DFT results

r2SCAN run on SnMg₂O₄ (Cmc2₁, #36) finished: calculated minimum direct band gap = 3.487 eV
HSE12s run on SiN2 (Pa-3) finished: calculated minimum direct band gap = 7.597 eV
r2SCAN run on ordered In₀.₅Al₀.₅As₀.₂₅Sb₀.₇₅ (P4̄m2, #115) finished: calculated minimum direct band gap = 0.717 eV
HSE06 run on anatase-type ZrO₂, 8 GPa finished: calculated minimum direct band gap = 5.906 eV; vs measured: ZrO2 (monoclinic, P21/c) at ambient pressure: smallest direct gap = 5.3 eV (electron energy loss spectroscopy)
HSE06 run on Ga₄ZnAs₄S (R3m, #160) finished: calculated minimum direct band gap = 1.474 eV
mBJ run on ordered ZnSn₀.₅Si₀.₅As₂ (I4̄2m, #121), biaxially strained by +0.8% in the (001) plane finished: calculated minimum direct band gap = 0.616 eV
r2SCAN run on Al₂Cd₂CaSe₆ (P1, #1), lattice fixed to that of CaMg₂Al₂Se₆ finished: calculated minimum direct band gap = 2.284 eV
r²SCAN+SOC run on ordered In₀.₂₅Al₀.₇₅Sb₀.₂₅As₀.₇₅ (P3m1, #156), biaxially strained by -3% in the (101̄0) plane finished: calculated minimum direct band gap = 0.646 eV